Calculated properties

Formula & Symmetry & Case & observed & Theory & Result \\
\hline
rutile GeO$_2$ & P4$_2$/mnm & (001) plane strained biaxially by +0.75% & unstrained GeO2 (P42/mnm): C11 = 337.2 GPa (single crystal, ultrasonics); unstrained GeO2 (rutile structure, P42/mnm): C12 = 188.2 GPa (298 K), C13 = 187.4 GPa (298 K); unstrained GeO2 (rutile, P42/mnm): shear modulus = 150.9 GPa (293 K, Hill average of single-crystal elastic constants, ultrasonic pulse); unstrained GeO2 (tetragonal, P42/mnm): Young's modulus = 378 GPa (isotropic average) & PBEsol & VRH shear modulus G 128.1 GPa; VRH-averaged elastic modulus E 320.4 GPa; C$_{11}$ 269.4 GPa; C$_{12}$ 150.6 GPa; C$_{13}$ 158.7 GPa \\
VTaNb$_2$C$_4$ & I$\bar{4}$m2 & - & - & PET-OMAD-S (machine-learned potential) & lowest optical phonon frequency at Γ (imaginary shown as negative) 31.25 cm-1 \\